Computed values

Calculations on TiSiO4 [P2_1/c] with DFT-PBE yield a calculated smallest direct gap of 1.546 eV.

With PBE0, we obtain for rock-salt KBr [Fm-3m] a calculated smallest direct gap of 6.276 eV. Experiment gives it a band gap of 7.3 eV (threshold of recombination-luminescence excitation).

Calculations on InGaO3 [Cm] (-1.5% biaxial strain in the (100) plane) with DFT-PBE yield a calculated smallest direct gap of 1.183 eV. In the lab, unstrained InGaO3 (β-Ga2O3 type, C2/m) shows a band gap of 3.3 eV (approximate).

With DFT-PBE, we obtain for Rb2Mg2SbBi [P4mm] (+2% uniaxial strain along [001], other dimensions held) a calculated smallest direct gap of 0.616 eV.

With DFT-PBE, we obtain for a freestanding sheet of Bi2InSbTe6 a calculated smallest direct gap of 0.875 eV.

With GW (G0W0 from PBE), we obtain for BaAlSiH [P3m1] (-1% biaxial strain in the (0001) plane) a calculated smallest direct gap of 1.577 eV.

With DFT-PBE, we obtain for a freestanding sheet of Sc2SbAsSe3Te3 a calculated smallest direct gap of 1.102 eV.

Calculations on ordered NaMnP0.25As0.75 [P4mm] (+0.8% biaxial strain in the (100) plane) with DFT-PBEsol (remark: doubtful: the gap is so narrow that the bands may be crossed or inverted) yield a calculated smallest direct gap of 0.260 eV.

With DFT-PBEsol, we obtain for YAl3Ga2N6 [P3m1] (-3.6% biaxial strain in the (0001) plane, other dimensions held) (remark: doubtful: the gap is so narrow that the bands may be crossed or inverted) a calculated smallest direct gap of 0.600 eV.

With hybrid DFT (HSE06), we obtain for MgGeN2 [P3m1] a calculated smallest direct gap of 1.283 eV. As measured, MgGeN2 (Pna21) has a band gap of 4.28 eV (film, optical transmittance).

Calculations on rock-salt ZnO [Fm-3m] (-1.6% biaxial strain in the (001) plane) with GW (G0W0 from LDA) yield a calculated smallest direct gap of 3.848 eV. Experiment gives unstrained ZnO (wurtzite, P63mc) a band gap of 3.37 eV (bulk).

Calculations on ordered CdS0.8Se0.2 [Cm] (+3% biaxial strain in the (010) plane) with GLLB-SC yield a calculated smallest direct gap of 1.637 eV.